Computed values

When GaAl₂Sb₃ (space group No. 156) is calculated with PBE+D3(BJ), the calculated minimum direct band gap is 0.609 eV. We ran LDA on CdS (space group No. 186) (in the CdSe lattice) and found that its C33 is 72.07 GPa, its C44 is 18.07 GPa, its Poisson's ratio (Voigt–Reuss–Hill average) is 0.260, its polycrystalline longitudinal elastic wave velocity vl is 3.816 km s⁻¹, its polycrystalline shear wave velocity is 2.173 km s⁻¹ and its Debye temperature (elastic) is 238.1 K. In experiments on unstrained CdS (P63mc), the C33 is 93.8 GPa, the Poisson's ratio is 0.364 (isotropic average of measured elastic constants) and the longitudinal speed of sound is 4.5 km/s (300 K). In experiments on unstrained CdS (hexagonal, P63mc), the C44 is 14.9 GPa (single crystal, constant electric field) and the Debye temperature is 215 K. In experiments on unstrained CdS (wurtzite, P63mc), the transverse speed of sound is 1.84 km/s. We ran MACE-MPA-0 (machine-learned potential) on Ti3PdSi4 (space group Pm) and found that its lowest Γ-point phonon frequency excluding acoustic modes (imaginary reported as negative) is 75.89 cm⁻¹. We ran r²SCAN on PbAl₂ZrO₆ (space group No. 123) (under 4 GPa pressure) and found that its calculated minimum direct band gap is 3.091 eV. We ran GW (G0W0@PBE) on Mg₂STe (space group No. 156) and found that its calculated energy gap is 2.90 eV. When V2Ag9Al3 (space group P-3m1) is calculated with PBE, the formation enthalpy is 0.18 eV/atom. When In₄AlP₅ (space group No. 44) (biaxially strained by -1.6% in the (100) plane) is calculated with PBE, the maximum first-shell In–neighbour separation r_max is 2.563 Å and the (100) out-of-plane strain is 1.104 %. When Ga₂InBi₃ (space group No. 164) is calculated with PBEsol, the formation enthalpy is 0.10 eV/atom. We ran PBEsol on CoAlO₃ (space group No. 148) (under 6 GPa pressure) and found that its lowest Γ-point phonon frequency excluding acoustic modes (imaginary reported as negative) is 314.8 cm⁻¹. We ran PBEsol on PtTi₂ (space group No. 225) and found that its K0 is 148 GPa. We ran PBEsol on HfTa₂Nb₂N₅ (space group No. 107) (biaxially strained by -0.8% in the (001) plane) and found that its (001) out-of-plane strain is 0.348 %. When Sn2SiGeTe8 (space group Pmmm) is calculated with r²SCAN, the average DOS within approximately ±0.4 eV of the Fermi level is 0.697 states/eV per atom. We ran r2SCAN+rVV10 on MoOs₂Al (space group No. 225) and found that its average volume per atom is 14.2 Å^3/atom. We ran LDA on Na₃As (space group No. 194) (remark: without LO-TO splitting) and found that its highest Γ-point phonon frequency is 223 cm⁻¹. We ran revPBE on Fe₄Ni (space group No. 139) and found that its average DOS within approximately ±0.2 eV of the Fermi level is 0.785 states/eV per atom, its degree of spin polarisation around EF is -38.08 % and its largest single-site spin moment (m_max) is 2.538 μ_B. We ran r²SCAN on Ge₂Si₃ (space group No. 44) (+0.5% strain applied along the [001] axis) and found that its cell length a is 3.901 Å, its unit cell dimension b is 3.903 Å, its c is 27.74 Å, its density ρ is 3.609 g/cm3, its mean distance to the closest neighbouring atom is 2.386 Å and its smallest first-neighbour distance of silicon is 2.369 Å. We ran mBJ on Pb₃ZrTi₂O₉ (space group No. 65) (remark: doubtful) and found that its hole effective mass mh* harmonically averaged over directions is 0.611 m_e. When Ga₄TeSeS₂ (space group No. 40) is calculated with AM05 (remark: doubtful: it includes the strain energy of another functional's geometry), the formation enthalpy is -0.34 eV/atom. We ran PBEsol on Ca3CdO4 (space group Cmmm) (-1.5% uniaxial strain along [100]) (remark: without LO-TO splitting) and found that its highest Γ-point phonon frequency is 472 cm⁻¹. We ran r²SCAN on Zn2AsF (space group R3m) (at 15 GPa) and found that its calculated energy gap is 0.00 eV. We ran PBE on GaRu₃C (space group No. 221) and found that its lowest Γ-point phonon frequency excluding acoustic modes (imaginary reported as negative) is -66.99 cm⁻¹. When LaPb₂NbO₆ (space group No. 123) is calculated with HSE06, the calculated minimum direct band gap is 0.632 eV. We ran r2SCAN+rVV10 on NbW₃Se₄Te₄ (space group No. 156) and found that its density ρ is 8.663 g/cm3, its mean distance to the closest neighbouring atom is 2.617 Å, its cell length a is 3.455 Å, its c is 27.27 Å and its ⟨dNN⟩ (Nb site, 6-fold coordination) is 2.678 Å. When face-centered cubic Co (biaxially strained by +2.4% in the (001) plane) is calculated with PBEsol, the average DOS within approximately ±0.2 eV of the Fermi level is 1.176 states/eV per atom, the ⟨vF⟩ is 3.664 10⁵ m/s, the degree of spin polarisation around EF is -74.33 %, the largest single-site spin moment (m_max) is 1.642 μ_B, the strain energy is 9.192 meV atom⁻¹ and the average in-plane stress (tensile positive) is 5.537 GPa. Experimentally, Co (cubic close-packed (fcc), nanocrystalline, Fm-3m) has an ordered moment of 1.8 μB (film, 21.6 nm, for Co, 300 K, SQUID magnetometry). We ran HSE06 on CeB₆ (space group No. 221) and found that its largest single-site spin moment (m_max) is 0.917 μ_B. Experiment gives it an ordered moment of 0.7 μB (CaB6 type, for Ce, 1.3 K). We ran PBEsol on InAl₄P₅ (space group No. 160) (uniaxial ε_[0001] = +1%, ε⊥ = 0) and found that its mean distance to the closest neighbouring atom is 2.391 Å, its smallest first-neighbour distance of indium is 2.482 Å and its maximum first-shell In–neighbour separation r_max is 2.554 Å. When ZnAl₂O₄ spinel (+2.25% strain applied along the [111] axis) is calculated with PBEsol, the calculated energy gap is 3.74 eV. When GeSiN2O (space group Cm) (-1.2% biaxial strain in the (001) plane) is calculated with SCAN, the average volume per atom is 12.7 Å^3/atom. We ran PBE on Ti2VTa2C5 (space group R-3m) (-1.5% biaxial strain in the (0001) plane) and found that its cell length a is 3.045 Å, its c is 38.02 Å, its density ρ is 9.278 g/cm3, its mean distance to the closest neighbouring atom is 2.159 Å, its smallest first-neighbour distance of carbon is 2.114 Å and its maximum first-shell C–neighbour separation r_max is 2.202 Å. When CoAg₃ (space group No. 25) (+3% strain applied along the [100] axis) is calculated with WC (remark: doubtful), the ⟨vF⟩ is 2.447 10⁵ m/s. We ran PBE on Ta₅Fe₂Co₃C₅ (space group No. 59) and found that its cell length a is 3.224 Å, its unit cell dimension b is 16.68 Å and its c is 5.814 Å. We ran r2SCAN+D3(BJ) on Ga₂AlBAs₄ (space group No. 156) (-4.5% strain applied along the [11̄00] axis) and found that its average volume per atom is 19.7 Å^3/atom.